Task: estimate the DFT-PBEsol result for the (110) surface of half-Heusler DyNiSb (4.4 Å slab).
Answer: total magnetic moment per atom 1.60 μB/atom

Q: What does DFT-PBEsol give for BeGa2O4 (P21/m)?
A: The calculated energy gap is 2.53 eV.

Task: estimate the DFT-r2SCAN result for Pb substituting for In in wurtzite InP (P63mc) (1 in 18) (remark: doubtful).
Answer: ΔE_sub 1.63 eV

Q: What does DFT (LDA) give for a (100)-cut slab of nickel germanide (thickness ≈ 8 Å, Al substituted for the outermost Ge)?
A: The work function is 4.42 eV.

Q: What does DFT-PBEsol give for SnGeSi₂O₈ (C2)?
A: The calculated energy gap is 3.27 eV.

Q: What does RPBE give for a W dopant on a Nb site in ordered Ta₀.₅Nb₀.₅C (Pmma) (substituted fraction x = 1/8) (remark: doubtful: it includes the strain energy of another functional's geometry)?
A: The ΔE_sub is 1.03 eV.

Q: What does DFT-r2SCAN give for ordered Ge₀.₂₅Si₀.₇₅ (P2/m) (remark: doubtful: it includes the strain energy of another functional's geometry)?
A: The formation energy is 0.02 eV per atom.

Q: What does MACE-MPA-0 (machine-learned potential) give for Al4PSb2As (I-4)?
A: The bulk modulus is 66 GPa.

Task: estimate the DFT-r2SCAN result for the (10-10) surface of CoNiSi4 (R-3m) (6.5 Å film).
Answer: work function 4.93 eV

In experiments on MgSnN2 (alloy, Fm-3m), the band gap is 2.3 eV.
Q: What does DFT-HSE06 give for magnesium tin nitride (R3m)?
A: The calculated widest DOS gap near the Fermi level EF is 0.871 eV and the calculated gap between the highest occupied and lowest unoccupied levels is 0.871 eV.

Q: What does DFT-HSE06 give for MnAlO₃ (P1̄)?
A: The calculated widest DOS gap near the Fermi level EF is 3.468 eV, the calculated gap between the highest occupied and lowest unoccupied levels is 3.468 eV and the largest local magnetic moment (spin contribution) is 3.261 μ_B.

Q: What does DFT (LDA) give for an As dopant on a Se site (next to 3 Ga) in InGa₃Te₂Se₂ (P3m1) (substituted fraction x = 1/8) (remark: doubtful)?
A: The total magnetization of the cell is 0.118 μ_B and the largest local magnetic moment (spin contribution) is 0.029 μ_B.

Measurements on MgGeN2 (Pna21) find a band gap of 4.28 eV (film, optical transmittance).
Q: What does DFT-PBEsol give for the (100) surface of orthorhombic MgGeN2 (Pna21) (13.7 Å film)?
A: The calculated minimum vertical band gap is 1.487 eV.

Q: What does DFT-PBE give for Mg₈ZnCdO₁₀ (R3̄m)?
A: The hole effective mass mh* harmonically averaged over directions is 1.511 m0.

Task: estimate the DFT-PBE result for the (001) surface of ReSTe (F4̄3m) (5.1 Å slab).
Answer: mean nearest-neighbor separation 2.470 Å, extent of the slab's atomic coordinates along the surface normal 3.385 Å and shortest interatomic distance 2.311 Å

Task: estimate the PET-OMat-S (machine-learned potential) result for Sr₂CaReS₆ (I4/m).
Answer: Γ-point frequency of the computational cell's topmost phonon branch 390.2 1/cm

Q: What does DFT-HSE06 give for a 2D slab of ordered InSe₀.₅S₀.₅ (P3m1) (2-layer slab)?
A: The calculated energy gap is 2.05 eV.

Task: estimate the DFT-PBE result for titanium orthosilicate (Cmmm).
Answer: lattice parameter a 6.297 Å, unit-cell parameter b 6.363 Å, lattice constant c 2.804 Å, mass per unit volume 4.137 g/cm3, mean nearest-neighbor separation 1.840 Å and shortest interatomic distance 1.820 Å

Q: What does DFT-PBEsol give for the (001) surface of Cu₅Zn₂ (C2/m) (17.5 Å slab)?
A: The work function is 4.57 eV.

Q: What does DFT-PBE give for ordered NiGe₀.₅Si₀.₅ (P2₁)?
A: The atomic volume is 12.4 Å^3/atom.

When CrSb (P63/mmc) is measured, the ordered moment is 2.7 μB (hexagonal, for Cr, neutron diffraction).
Task: estimate the DFT (LDA) result for NiAs-type chromium antimonide.
Answer: density of states within about 0.2 eV of the Fermi energy 0.551 states/eV per atom, Fermi velocity averaged over the Fermi surface 4.749 10⁵ m/s, spin polarization ratio near the Fermi energy 27.85 % and largest local magnetic moment (spin contribution) 3.006 μ_B

Q: What does RPBE give for Al₆AsP₅ (P31m)?
A: The formation energy is -0.62 eV per atom.

Q: What does DFT-PBE give for the (112̄0) surface of HfZrTi₂N₄ (R3̄m) (6.3 Å slab)?
A: The surface formation energy is 2.63 J m⁻².

Q: What does DFT-HSE06 give for GeSb₂Se₂Te₂ (R3m)?
A: The calculated energy gap is 0.17 eV.

Task: estimate the DFT-PBEsol result for Sr₃Zn₆Sb₂As₄ (C2/m).
Answer: atomic volume 23.3 Å^3/atom

Task: estimate the DFT-PBE result for a 2D slab of skippenite (Bi₂Se₂Te) (R3̄m) (2-layer slab).
Answer: ionisation energy 5.51 eV

Q: What does DFT (LDA) give for the (112̄0) surface of BAlSb₂ (R3m) (4.0 Å slab)?
A: The surface formation energy is 0.57 J m⁻².

Q: What does DFT-PBEsol give for the (111) surface of antifluorite lithia (13.4 Å slab)?
A: The electron affinity is 0.99 eV.

Task: estimate the rev-vdW-DF2 result for ordered MoSe₀.₂₅Te₁.₇₅ (Pm).
Answer: lattice parameter a 6.068 Å, unit-cell parameter b 3.505 Å, lattice constant c 13.98 Å and β (conventional cell) 90.03 deg

Task: estimate the WC result for CuAu-ordered In₀.₅Ga₀.₅Sb.
Answer: Γ-point frequency of the computational cell's topmost phonon branch 204.5 1/cm and alloy formation enthalpy from the F4̄3m parent compounds InSb and GaSb 14.28 meV/atom

Q: What does PBE0@PBE give for KSi₃P₃ (Pnma)?
A: The calculated energy gap is 2.32 eV.

Task: estimate the DFT (LDA) result for the (100) surface of Ni2GaBi (Pmn21) (6.1 Å film).
Answer: work function 4.68 eV